Computed values

r²SCAN gives Sn2S3Te (Pmc21) (remark: doubtful: it includes the strain energy of another functional's geometry) an E$_{form}$ of -0.36 eV atom⁻¹.
HSE06+D3(BJ) predicts that ordered MoSe$_{1.5}$Te$_{0.5}$ (Pm, #6) (remark: doubtful: it includes the strain energy of another functional's geometry) has an E$_{form}$ of -0.54 eV atom⁻¹.
PET-OMAD-S (machine-learned potential) gives Zr2Sb (I4/mmm) an E$_{form}$ of -0.72 eV atom⁻¹.
r2SCAN+rVV10 gives bismuth cobaltite (Pnma, #62) an E$_{form}$ of -1.29 eV atom⁻¹.
r²SCAN gives SrPb$_4$Se$_4$S (Immm, #71) an E$_{form}$ of -1.02 eV atom⁻¹.
PBEsol predicts that Mg$_2$Zn$_4$SeS$_4$Te (Cm, #8) has an E$_{form}$ of -0.87 eV atom⁻¹.
WC predicts that Zr$_4$InGeN$_2$ (P$\bar{6}$m2, #187) (remark: doubtful: it includes the strain energy of another functional's geometry) has an E$_{form}$ of -1.38 eV atom⁻¹.
r²SCAN predicts that Ti$_3$Ir$_2$CuGaAl$_2$ (Amm2, #38) has an E$_{form}$ of -0.75 eV atom⁻¹.
SCAN+rVV10 predicts that Rh$_2$Si (Pnma, #62) (remark: doubtful: it includes the strain energy of another functional's geometry) has an E$_{form}$ of -0.81 eV atom⁻¹.
r²SCAN gives Pb$_3$Zn$_2$S$_5$ (C2/m, #12) an E$_{form}$ of -0.65 eV atom⁻¹.
rMS-RPBEl gives MoW$_2$Al$_3$O$_{12}$ (C2/m, #12) (remark: doubtful: it includes the strain energy of another functional's geometry) an E$_{form}$ of -2.22 eV atom⁻¹.
PBEsol predicts that Zr$_4$C$_2$NO (Cmmm, #65) has an E$_{form}$ of -1.68 eV atom⁻¹.
HSE06+D3(BJ) gives an atomically thin sheet of NbVS$_5$ (P2$_1$/m, #11) (1-layer slab) (remark: doubtful: it includes the strain energy of another functional's geometry) an E$_{form}$ of -0.96 eV atom⁻¹.
PET-OMat-S (machine-learned potential) gives ordered Cs$_2$As$_{0.5}$P$_{2.5}$ (Cm, #8) an E$_{form}$ of -0.48 eV atom⁻¹.
r2SCAN+rVV10 predicts that TiNi (Cmcm) has an E$_{form}$ of -0.39 eV atom⁻¹. Measurements on TiNi (B2, Pm-3m) find a formation enthalpy of -67.7 kJ/mol (298.15 K, calorimetry).
LDA predicts that LaCoBN (P4/nmm, #129) (remark: doubtful: it includes the strain energy of another functional's geometry) has an E$_{form}$ of -1.09 eV atom⁻¹.
SevenNet-0 (machine-learned potential) gives RhPt$_3$Pd$_3$ (R$\bar{3}$, #148) an E$_{form}$ of 0.00 eV atom⁻¹.
SCAN+rVV10 gives In$_2$GaP$_2$As (Cm, #8) (remark: doubtful: it includes the strain energy of another functional's geometry) an E$_{form}$ of -0.33 eV atom⁻¹.
r2SCAN+SOC gives Sr$_2$Pd$_3$P$_3$ (Immm, #71) (remark: doubtful: it includes the strain energy of another functional's geometry) an E$_{form}$ of -1.01 eV atom⁻¹.
vdW-DF-C09 gives W$_2$VSe$_6$ (Cm, #8) (remark: doubtful: it includes the strain energy of another functional's geometry) an E$_{form}$ of -0.57 eV atom⁻¹.
PET-OMat-S (machine-learned potential) predicts that ordered Si$_{3.5}$Ge$_{1.5}$C$_2$ (R3, #146) has an E$_{form}$ of 0.14 eV atom⁻¹.
HSE06 predicts that BaSr$_2$LaRuZnO$_8$ (Amm2, #38) has an E$_{form}$ of -2.41 eV atom⁻¹.
SevenNet-0 (machine-learned potential) predicts that Ba2MgAu6Si (R-3m) has an E$_{form}$ of -0.63 eV atom⁻¹.
r²SCAN gives ordered Zr$_{0.125}$Ti$_{0.875}$Se (Cm, #8) an E$_{form}$ of -1.28 eV atom⁻¹.
PET-OMat-S (machine-learned potential) gives Fe$_5$Ir$_6$Ga (C2/m, #12) (remark: not the ground state) an E$_{form}$ of -0.09 eV atom⁻¹.
r²SCAN gives Zr$_2$ZnAl (I4/mmm, #139) an E$_{form}$ of -0.39 eV atom⁻¹.
PBEsol gives Ag$_3$Cu$_2$ (R$\bar{3}$m, #166) an E$_{form}$ of 0.09 eV atom⁻¹.
HSE06 predicts that Ag2Al2S2TeSe (P1) has an E$_{form}$ of -0.75 eV atom⁻¹.
rev-vdW-DF2 gives AlBiS$_2$ (P2/c, #13) (remark: doubtful: it includes the strain energy of another functional's geometry) an E$_{form}$ of -0.91 eV atom⁻¹.
LDA gives Ag$_3$InAl$_2$Se$_6$ (I$\bar{4}$, #82) (remark: doubtful: it includes the strain energy of another functional's geometry) an E$_{form}$ of -0.50 eV atom⁻¹.
MACE-MPA-0 (machine-learned potential) gives FeCoNi5Pt (Immm) an E$_{form}$ of -0.06 eV atom⁻¹.
PBEsol gives rutile-type iridium dioxide an E$_{form}$ of -0.88 eV atom⁻¹. When IrO2 (P42/mnm) is measured, the formation enthalpy is -243 kJ/mol (298 K, Barin thermochemical tables).